First-principles data

Calculations on LiEu$_2$YS$_4$ (space group Pnma) with r²SCAN (remark: the magnetic order is undecided) yield a maximum on-site magnetic moment of 6.74 Bohr magnetons, a J$_s$ of 0.86 T, an absolute spin polarisation at the Fermi level of 92 % and an E(lowest non-FM order) − E(FM) of 3 meV per magnetic atom. Calculations on LiCaMg$_4$Cr$_4$Si$_5$O$_{20}$(AsO$_4$) (space group I$\bar{4}$c2) with r2SCAN+U yield a maximum on-site magnetic moment of 2.42 Bohr magnetons, a J$_s$ of 0.00 T and an E(lowest non-FM order) − E(FM) of -1.2 meV per magnetic atom. Calculations on Na$_2$Ca$_6$Mn$_8$Si$_{15}$H$_3$O$_{42}$(BO$_3$) (space group P1) with r2SCAN+U yield a maximum on-site magnetic moment of 4.25 Bohr magnetons, a J$_s$ of 0.00 T and an E(lowest non-FM order) − E(FM) of -9 meV per magnetic atom. With r²SCAN, we obtain for Bi4Nb10TcTeO36 (space group P1) a maximum on-site magnetic moment of 1.51 Bohr magnetons, a J$_s$ of 0.00 T and an E(lowest non-FM order) − E(FM) of -1 meV per magnetic atom. With HSE, we obtain for CeIn4Al3(BO3)8 (space group R-3) (remark: the magnetic order is undecided) a maximum on-site magnetic moment of 0.93 Bohr magnetons, a J$_s$ of 0.03 T and an E(lowest non-FM order) − E(FM) of 0.0 meV per magnetic atom. Calculations on Ti$_2$Mo$_3$N$_6$ (space group P6$_3$/mcm) with r²SCAN (remark: the magnetic order is undecided) yield a maximum on-site magnetic moment of 0.19 Bohr magnetons, a J$_s$ of 0.07 T, an absolute spin polarisation at the Fermi level of 21 % and an E(lowest non-FM order) − E(FM) of 2 meV per magnetic atom. Calculations on La$_{11}$TcTe$_{11}$S$_6$I (space group Cm) with r2SCANh (remark: the magnetic order is undecided) yield a maximum on-site magnetic moment of 0.79 Bohr magnetons and a J$_s$ of 0.01 T. With r²SCAN, we obtain for Fe$_2$Al$_2$N (space group P$\bar{4}$m2) a maximum on-site magnetic moment of 2.55 Bohr magnetons, a J$_s$ of 0.92 T, an absolute spin polarisation at the Fermi level of 33 % and an E(lowest non-FM order) − E(FM) of 9 meV per magnetic atom. With r2SCAN+rVV10, we obtain for GdZn2CoN16H32Cl8 (space group P2/m) (remark: the magnetic order is undecided) a maximum on-site magnetic moment of 6.82 Bohr magnetons, a J$_s$ of 0.10 T and an E(lowest non-FM order) − E(FM) of -1 meV per magnetic atom. With r²SCAN, we obtain for SrRuO$_3$ (space group R$\bar{3}$) (remark: the magnetic order is undecided) a maximum on-site magnetic moment of 1.05 Bohr magnetons and a J$_s$ of 0.00 T. As measured, SrRuO3 (Pnma) has an ordered moment of 1.4 μB (for Ru, neutron powder diffraction) and a saturation magnetisation of 0.2 T. With r²SCAN, we obtain for CoNiBeGe (space group F$\bar{4}$3m) a maximum on-site magnetic moment of 1.08 Bohr magnetons, a J$_s$ of 0.37 T, an absolute spin polarisation at the Fermi level of 34 % and an E(lowest non-FM order) − E(FM) of 54 meV per magnetic atom. Calculations on CaMnGeO$_4$ (space group Pnma) with r2SCAN+U yield a maximum on-site magnetic moment of 4.28 Bohr magnetons, a J$_s$ of 0.00 T and an E(lowest non-FM order) − E(FM) of -4 meV per magnetic atom.